With r²SCAN, we obtain for BaLa₅Ga₃ (space group #62) an atomic volume of 32.6 Å³ per atom.
Calculations on Ba₂Cl₃F₁₃ (space group #148) with r²SCAN yield an atomic volume of 16.0 Å³ per atom.
Calculations on BaMn₂SbP (space group #63) with r²SCAN yield an atomic volume of 25.0 Å³ per atom.
With r²SCAN, we obtain for SrTa₂O₄ (space group #57) (without spin polarization) an atomic volume of 13.3 Å³ per atom.
Calculations on Co₂BPSe₆ (space group #2) with r2SCAN+rVV10 yield an atomic volume of 18.8 Å³ per atom.
Calculations on CoSbTe (space group #31) with r²SCAN yield an atomic volume of 20.9 Å³ per atom.
With r2SCAN+rVV10, we obtain for Ga₂GeTe₄ (space group #227) an atomic volume of 29.2 Å³ per atom.
Calculations on La3Ir3O11 (space group Pn-3) with r²SCAN yield an atomic volume of 12.6 Å³ per atom. In the lab, La3Ir3O11 (Pn-3) shows a volume of 12.60 Å³/atom (diffraction).
Calculations on Fe2Al5Ge3 (space group R-3m) with r²SCAN yield an atomic volume of 17.0 Å³ per atom.
With r2SCAN+rVV10, we obtain for CuMgMnPtSe4 (space group P4/nmm) an atomic volume of 18.6 Å³ per atom.
Calculations on K₄BN₂Cl (space group #6) (without spin polarization) with r²SCAN yield an atomic volume of 23.6 Å³ per atom.
Calculations on SrNi2As2 (space group I4/mmm) with r²SCAN yield an atomic volume of 18.3 Å³ per atom.
Calculations on NaCu₂Mg₂CrV₄O₁₆ (space group #12) with r²SCAN yield an atomic volume of 11.1 Å³ per atom.
With r²SCAN, we obtain for SrZnAl₂S₅ (space group #14) an atomic volume of 24.1 Å³ per atom.
With r²SCAN, we obtain for V₄MnFe₂ (space group #123) an atomic volume of 12.8 Å³ per atom.
Calculations on YCo (space group R-3m) with r²SCAN yield an atomic volume of 22.9 Å³ per atom.
With r²SCAN, we obtain for CaVO₃F (space group #31) (without spin polarization) an atomic volume of 13.4 Å³ per atom.
Calculations on CuCoScF₇ (space group #20) with r2SCAN+U yield an atomic volume of 12.2 Å³ per atom.
With r2SCAN+rVV10, we obtain for Cu₂ZnAs₂ (space group #14) an atomic volume of 17.1 Å³ per atom.
Calculations on Fe11CuAl22 (space group P4mm) with r²SCAN yield an atomic volume of 12.7 Å³ per atom.
With r2SCAN+rVV10, we obtain for NpPd2Sb (space group P63/mmc) an atomic volume of 20.7 Å³ per atom.
Calculations on CuInO(AsO4) (space group Pnma) with r2SCAN+rVV10 yield an atomic volume of 12.6 Å³ per atom.
With r2SCAN+rVV10, we obtain for TiMnOsAl (space group #216) an atomic volume of 14.0 Å³ per atom.
Calculations on calcium metaborate (space group #173) with r²SCAN yield an atomic volume of 8.9 Å³ per atom. When CaB2O4 (Pccn) is measured, the volume is 10.35 Å³/atom (diffraction).
With r²SCAN, we obtain for Sc₂Co₃Ni₅ (space group #166) an atomic volume of 12.5 Å³ per atom.
With r²SCAN, we obtain for Mn₂MoIn (space group #225) an atomic volume of 16.2 Å³ per atom.
Calculations on Li₂NiFe₂O₅ (space group #2) with r2SCAN+U yield an atomic volume of 9.1 Å³ per atom.
With r²SCAN, we obtain for MoB₂O₆ (space group #8) an atomic volume of 14.7 Å³ per atom.
With r2SCAN+U, we obtain for FePtInO₅ (space group #8) an atomic volume of 11.2 Å³ per atom.
With r2SCAN+rVV10, we obtain for Bi₂ZnFeTe₅ (space group #2) an atomic volume of 31.7 Å³ per atom.
Calculations on Lu₂Co₃Ru (space group #194) with r²SCAN yield an atomic volume of 15.3 Å³ per atom.
Calculations on V3ZnN (space group R-3m) with r²SCAN yield an atomic volume of 12.3 Å³ per atom.